DFT results

Compound & Space group & System & Method & E$_{f}$ [eV per atom] & lab value \\
\hline
VSbF$_{8}$ & P-1 & - & r2SCAN+rVV10 & -2.81 & - \\
KSb & P2$_{1}$/c & - & LAK & -0.56 & formation enthalpy = -83 kJ/mol (298 K, thermochemical tables) \\
Pd$_{5}$Te$_{4}$ & C2/m & - & r2SCAN+rVV10 & -0.25 & - \\
BaCo$_{3}$(P$_{2}$O$_{7}$)$_{2}$ & P2$_{1}$/c & - & r2SCAN+U & -2.40 & - \\
TiIn$_{2}$Ge & Pc & - & r2SCAN & -0.30 & - \\
W2Si & Fddd & - & r2SCAN & -0.16 & - \\
YC3N5 & P1 & - & r2SCAN+rVV10 & -0.52 & - \\
Mg3NiSb & P63/m & - & r2SCAN+rVV10 & -0.19 & - \\
Ba$_{3}$MoOSe$_{4}$ & P-1 & - & r2SCAN & -2.00 & - \\
Zn$_{3}$Al$_{2}$Si$_{3}$P$_{8}$ & I-43m & - & LAK & -0.46 & - \\
Hf$_{3}$Te$_{7}$ & R-3 & no spin & rev-vdW-DF2 & -0.63 & - \\
ZrCo$_{2}$Ag & P3 & - & r2SCAN & -0.11 & - \\
MoAlB MAB phase & Cmcm & - & r2SCAN & -0.48 & formation enthalpy = -132 kJ/mol (layered orthorhombic MoAlB, ceramic, 298 K, thermal analysis and calorimetry with literature data for MoB and Al) \\
CrWO$_{4}$ & C2/m & - & HSE06 & -2.19 & - \\
Y$_{2}$Cu$_{3}$ & Cmcm & - & r2SCAN & -0.23 & - \\
CaAgTe$_{2}$ & P2$_{1}$/c & - & r2SCAN & -0.89 & - \\
ZrSi2N4 & Pbca & - & r2SCAN & -1.41 & - \\
ZnNiO3 & R-3 & - & r2SCAN+U & -1.12 & - \\
NaMg$_{4}$ & I-4 & - & r2SCAN & 0.09 & - \\
AlWO$_{2}$Cl$_{4}$ & C2/m & - & r2SCAN & -1.82 & - \\
LiBeP & P6$_{3}$mc & - & r2SCAN & -0.62 & - \\
BiCo$_{2}$MoO$_{4}$NF$_{2}$ & I4mm & - & r2SCAN+rVV10 & -1.46 & - \\
AlNbMoO$_{7}$ & P2$_{1}$ & - & HSE06+D3 & -2.44 & - \\
Pt4Au5P & C2/m & - & r2SCAN & -0.14 & - \\